Computed values

ε-SnAg$_{3}$ by PET-OMat-S (machine-learned potential) -> volume 19 Å³/atom; vs measured: volume 18.49 Å³/atom (diffraction)
orthorhombic ScAsTe in Pnma, #62 by MACE-MPA-0 (machine-learned potential) -> volume 23 Å³/atom